monoclinic Au3Sn2Bi (P2_1/m), (100)-oriented surface, 14.4 Å thick film
functional: r2SCAN+SOC
work function: 4.29 eV

hexagonal BaPt2In (P6_3/mmc), (10-10)-oriented surface, 12.0 Å thick film
functional: HSE06 hybrid DFT
work function: 3.38 eV

rhombohedral TaSe2 (R-3m), freestanding sheet, 1 layer thick
functional: LDA+SOC
work function: 4.93 eV
lab value: TaSe2 (P63/mmc): work function = 5.5 eV (film, 4 layers, in-situ ultraviolet photoemission)

Y6Ru5Ag (Immm), (001) surface, 21.5 Å film
functional: TASK
work function: 3.14 eV

tetragonal LaPdNiSb2 (P4/nmm), (100)-oriented surface, 6.8 Å thick film
functional: DFT (PBEsol)
work function: 4.05 eV

trigonal Sc3Ru2Ir (P-3m1), (10-10)-oriented surface, 7.8 Å thick film
functional: DFT (PBEsol)
work function: 3.80 eV

tetragonal Ca4SnP (P4/mmm), (101)-oriented surface, 12.3 Å thick film
functional: r2SCAN meta-GGA
work function: 1.99 eV

orthorhombic Ti5Ru6Al (Immm), (001)-oriented surface, 6.4 Å thick film
functional: DFT (PBEsol)
work function: 4.82 eV